Computed values

At the PET-OMAD-S (machine-learned potential) level, the (11-20) surface of Y2ScGaN4 (R3m) (6.6 Å film) shows a surface energy γ of 1.84 J/m².
Experimentally, Ni2SiO4 (Pnma) has an ordered moment of 2.03 μB (for Ni, 2 K, neutron powder diffraction). According to PBEsol, nickel orthosilicate spinel has a largest single-site spin moment (m_max) of 1.552 μ_B.
According to RPBE, the (110) surface of L10 FeNi (thickness t = 3.5 Å) has a work function φ of 4.06 eV.
According to PBE, the (11-20) surface of PdAu (R-3m) (8.6 Å film) has an electronic density of states near the Fermi level (within about 0.2 eV) of 1.021 states/eV per atom.
At the PBE level, the (11-20) surface of AlInSb₂ (R3m) (thickness t = 4.5 Å) shows a CBM depth below vacuum of 3.77 eV.
At the PBE level, the (100) surface of LiO₂Ti (I4₁/amd) (thickness t = 8.1 Å) shows a surface energy γ of 0.87 J/m².
According to LDA, an ultrathin sheet of ZrTe₂ (zirconium ditelluride) (P-3m1) (layer count 4) has an energy of cleavage of 0.33 J/m².
Measurements on SiO2 (phase not stated) find an electron affinity of 0.9 eV. According to r2SCAN+rVV10, the (110) surface of orthorhombic tridymite (silica) (C222₁) (thickness t = 4.4 Å) has a CBM depth below vacuum of 2.58 eV.
At the PBE level, Sb substituting for Mg (site 2 of 2) in Mg4GeSiO8 (P3m1) (1 in 8) shows a unit-cell parameter a of 6.211 Å, a unit-cell edge length c of 4.938 Å, an average of the 6 shortest interatomic distances from the doping site of 2.360 Å and a per-atom volume change ΔV/V0 of 6.512 %.
At the PBE level, HfZrO₄ (HZO) (Pmmn) shows a volume per atom of 11.4 Å³ per atom.
Experimentally, HfSiO4 (amorphous) has a band gap of 6.0 eV. According to TPSS, HfSiO4 (Cmmm) has a calculated widest DOS gap near the Fermi level EF of 1.974 eV and a calculated energy gap between occupied and unoccupied states of 1.974 eV.
According to PBE, a Bi atom occupying a W lattice site in alpha-tungsten carbide (1 of 18 replaced) has an electronic density of states near the Fermi level (within about 0.4 eV) of 0.192 states/eV per atom.
Measurements on SnO2 (P42/mnm) find a formation enthalpy of -577.6 kJ/mol (tetragonal, 298.15 K). At the PW91 level, rutile tin dioxide (remark: doubtful: it includes the strain energy of another functional's geometry) shows a ΔHf of -1.67 eV/atom.
At the LDA level, a neutral Mo vacancy defect (next to 3 C) in AlCMo₄P₂ (P-3m1) (32 atoms per supercell, pure elements as reference) (remark: doubtful: it includes the strain energy of another functional's geometry) shows an E_form of 1.39 eV.
When TiSi2 (Fddd) is measured, the work function is 3.95 eV. According to SCAN, the (010) surface of C54-titanium disilicide (thickness t = 10.2 Å) has a work function φ of 4.70 eV.
At the PBE level, a neutral Te vacancy defect (next to 2 Pb and 4 Sn) in PbSnTe₂ (Cmmm) (biaxial ε∥ = -1% in (110) ({100} in cubic indices), 32 atoms/cell, μi from the pure elements) (remark: doubtful: it includes the strain energy of another functional's geometry) shows an E_form of 1.82 eV.
At the PBEsol level, the (010) surface of CHf₄N₃ (C2/m) (thickness t = 4.8 Å) shows a work function φ of 3.60 eV.
According to PBEsol, the (100) surface of Cd (cadmium) (I4/mmm) (thickness t = 13.4 Å) has an electronic density of states near the Fermi level (within about 0.2 eV) of 0.329 states/eV per atom.
According to PBE, a Bi atom occupying a Te lattice site (5-fold site) in Cu₅S₄Te₂Zn (P3m1) (1 of 6 replaced) has an electronic density of states near the Fermi level (within about 0.4 eV) of 0.401 states/eV per atom.
At the PBE level, the (111) surface of L12 Ni₃Pt (thickness t = 6.3 Å) shows an average nearest-neighbor distance of 2.540 Å, a separation of the film's two opposite outermost atomic planes of 4.208 Å and a shortest interatomic distance d_min of 2.523 Å.
According to PET-OMAD-S (machine-learned potential), a Se atom occupying a Cl lattice site (site 2 of 2) in AsCl₂K₄Na₄P (Pm) (1 of 4 replaced) has an energy of substitution of 0.71 eV.
At the PBE level, the (010) surface of GeO₄Si (Cmmm) (thickness t = 6.2 Å) shows an ionization energy of 7.95 eV.
At the optB88-vdW level, the (100) surface of GeSi₃ (P2/m) (19.2 Å layer with hydrogen surface passivation) (remark: doubtful: it includes the strain energy of another functional's geometry) shows a γ (relative to bulk and molecular H₂) of 0.351 J/m².
According to r2SCAN, BaEuO2 (P4/mmm) has a largest single-site spin moment (m_max) of 6.749 μ_B.
At the PBEsol level, N₂WZr (P-6) shows a ΔHf of -1.08 eV/atom.
According to r2SCAN, a Te atom occupying a Sb lattice site (site 1 of 2) in As₂In₃Sb (Pm) (1 of 4 replaced) (remark: doubtful) has an energy of substitution of 0.00 eV.
At the LDA level, a sheet of B4N3P (R-3m) (5 layers) (remark: doubtful) shows a CBM depth below vacuum of 3.64 eV.
At the PBEsol level, the (11-20) surface of AlGaPSb (R3m) (thickness t = 6.3 Å) shows a calculated E_gap of 0.00 eV.
According to MACE-MPA-0+D3(BJ) (machine-learned potential), the (010) surface of Li₂HfO₃ (lithium hafnate) (C2/c) (thickness t = 8.9 Å) has a surface energy γ of 2.84 J/m².
At the PBEsol level, AlGa₃N₂P₂ (P3m1) shows a unit-cell parameter a of 3.478 Å and a unit-cell edge length c of 11.66 Å.
According to CHGNet 0.3.0 (machine-learned potential), the (100) surface of CaMnSn (P4/nmm) (thickness t = 11.1 Å) (remark: not the ground state) has a surface energy γ of 0.64 J/m².
At the MACE-MPA-0 (machine-learned potential) level, MoSe₈W₃ (Pm) (remark: doubtful: it includes the strain energy of another functional's geometry) shows a ΔHf of -0.48 eV/atom.